Calculated properties

ordered Hf0.5Ti0.5Se2 (P2_1/m, No. 11)
functional: GGA-PBEsol
calculated Eg: 0.2 eV

CuAgCl2 (P-4m2)
functional: GFN1-xTB (tight binding)
remark: doubtful: it relaxed to a cell whose proportions differ from the given one's by over 8%
elastic stiffness coefficient c13: 48.35 GPa
elastic stiffness coefficient c33: 59.26 GPa
elastic stiffness coefficient c44: 10.21 GPa

MnFeCO4 (Pnma, No. 62)
functional: r²SCAN
magnetic moment: 0.0 μB/atom

magnesium sulfate (MgSO4) (I-4, No. 82)
functional: GGA-PBEsol
remark: without LO-TO splitting
ω_max(Γ): 1111 cm-1
lab value: MgSO4 (Pnma): highest zone-centre phonon 1256 cm⁻¹ (powder, Raman spectroscopy)